Computed values

CdIn2GeN4 [I-42m] by PBEsol => minimum optical phonon frequency ω<sub>min</sub> at the Γ point (imaginary modes negative) 112.5 cm-1
orthorhombic Pt1 Rh1 V1 W1 [No. 47] by PBEsol => density of electronic states g(E) within roughly 0.2 eV on either side of the Fermi level 0.542 states/eV per atom, Fermi-surface average of v<sub>F</sub> 5.853 10⁵ m/s, G<sub>H</sub> 165.3 GPa, Young's modulus E in the Hill approximation 418.6 GPa, isotropically averaged Drude plasma energy 6.194 eV, direction-averaged ρλ 8.392 10⁻¹⁶ Ω m²
Sr3NiO4 [R-3c] by rigid-ion Morse (force field) => average volume per atom 16.1 Å3/atom
monoclinic O16 Sc7 Sr4 Y1 [No. 6], at 4 GPa by PBEsol => average volume per atom 12.2 Å3/atom
tetragonal Mg1 Mo1 Ti2 [No. 123] by PBEsol => formation energy -0.02 eV per atom
monoclinic B1 Ba1 Na1 O3 [No. 12] by r²SCAN (remark: without LO-TO splitting) => highest Γ-point phonon frequency 1230 cm-1
cubic Fe1 Ga2 Mn1 [No. 225] by PBEsol => average volume per atom 12.1 Å3/atom
ZnTe [F-43m], +1.5% uniaxial strain along [111] by LDA => theoretical VBM–CBM gap 0.91 eV; vs lab value: unstrained ZnTe (F-43m): band gap = 2.3 eV (300 K)
trigonal Mo1 S3 Se1 W1 [No. 156], +1.2% uniaxial strain along [0001] by rev-vdW-DF2 => strain-induced change in total energy 0.211 meV per atom, uniaxial stress σ (positive in tension) 0.539 GPa
rhombohedral Ag5 Sn1 [No. 155], on the lattice of Pd5Sn by PBEsol => phonon-induced electrical resistivity parallel to the basal plane at 300 K 5.660 μΩ cm, c-axis resistivity due to electron-phonon scattering at 300 K 5.623 μΩ cm, dimensionless electron–phonon coupling λ<sub>el</sub>-ph 0.200, mean free path of electrons at 300 K 25.54 nm
tetragonal Ge3 Rh1 Y1 [No. 107] by PBEsol => second-order elastic constant C<sub>33</sub> 172.5 GPa, second-order elastic constant C<sub>44</sub> 35.39 GPa, ν (Hill average) 0.343, isotropic aggregate V<sub>P</sub> 4.736 km s⁻¹, transverse sound velocity v<sub>t</sub> of the polycrystalline aggregate 2.318 km s⁻¹, θ<sub>D</sub>^el 292.8 K
hexagonal Pt3 Rh1 [No. 187] by PBEsol+SOC => density of electronic states g(E) within roughly 0.2 eV on either side of the Fermi level 1.760 states/eV per atom
SrGeSeO6 [P312] by PBEsol => theoretical VBM–CBM gap 2.82 eV
monoclinic C3 Ge2 [No. 12] by HSE12 => highest Γ-point phonon frequency of the simulation cell 977.4 cm-1
tetragonal Mg1 N2 Sr1 Zn1 [No. 107] by PBEsol (remark: without LO-TO splitting) => highest Γ-point phonon frequency 729 cm-1
cubic Cu3 In1 [No. 221] by r²SCAN => electron-phonon resistivity at 300 K 5.3 μΩ cm
monoclinic Al1 Ir1 Li2 O4 [No. 10], -2% biaxial strain in the (100) plane by r2SCAN+SOC => strain-induced change in total energy 9.632 meV per atom, average in-plane stress (tensile positive) -8.822 GPa
tetragonal Au1 Mg4 Tl1 [No. 97] by PET-OMat-S (machine-learned potential) => average volume per atom 22.6 Å3/atom
TiSiC2 [P-4m2] by TPSSh => theoretical VBM–CBM gap 1.23 eV
monoclinic F4 O1 Rb2 S1 Te1 [No. 8] by r²SCAN => electron effective mass m* 0.95 m0
LaTaC2 [R-3m] by HSE06 => density of electronic states g(E) within roughly 0.2 eV on either side of the Fermi level 0.179 states/eV per atom, Fermi-surface average of v<sub>F</sub> 5.555 10⁵ m/s
cubic Ga12 Mn1 [No. 204] by HSE06 (remark: doubtful) => formation energy 0.01 eV per atom
triclinic As1 Ga4 In2 N1 P4 [No. 1], -0.5% biaxial strain in the (100) plane by r²SCAN => theoretical direct band gap 0.656 eV
SnTeS4 [P2/m] by rev-vdW-DF2 (remark: without LO-TO splitting) => highest Γ-point phonon frequency 317 cm-1
tetragonal Ag1 Mg1 Rb1 Te2 [No. 119] by PBEsol => G<sub>H</sub> 10.86 GPa, Young's modulus E in the Hill approximation 28.22 GPa, second-order elastic constant C<sub>11</sub> 53.53 GPa, second-order elastic constant C<sub>12</sub> 9.17 GPa, second-order elastic constant C<sub>13</sub> 12.82 GPa
monoclinic gallium(III) sulfide (Ga<sub>2</sub>S<sub>3</sub>) [No. 12] by HSE06+D3(BJ) => average volume per atom 21.8 Å3/atom; vs lab value: Ga2S3 (Cc): volume = 21.34 Å³/atom (294 K, diffraction)
TiAuAg2 [I4/mmm] by PET-OMat-S (machine-learned potential) (remark: without LO-TO splitting) => highest Γ-point phonon frequency 210 cm-1
rhombohedral Fe2 Mn1 Zn4 [No. 166] by MACE-MPA-0 (machine-learned potential) => G<sub>H</sub> 28.43 GPa, Young's modulus E in the Hill approximation 77.81 GPa, second-order elastic constant C<sub>11</sub> 185.8 GPa, second-order elastic constant C<sub>12</sub> 70.19 GPa, second-order elastic constant C<sub>13</sub> 44.42 GPa, second-order elastic constant C<sub>33</sub> 199.3 GPa
tetragonal C1 Ge3 Pb4 [No. 115] by PET-OMat-S (machine-learned potential) => average volume per atom 29.5 Å3/atom
rhombohedral S1 Sc2 Te2 [No. 166] by HSE06+D3(BJ) => minimum optical phonon frequency ω<sub>min</sub> at the Γ point (imaginary modes negative) 64.27 cm-1
orthorhombic Ag1 Ca1 Ga2 Si1 [No. 44], on the lattice of CaCuGa2Si by AM05 => density of electronic states g(E) within roughly 0.2 eV on either side of the Fermi level 0.190 states/eV per atom
cubic H6 Rb2 Sn1 [No. 225] by r²SCAN => electron effective mass m* 0.41 m0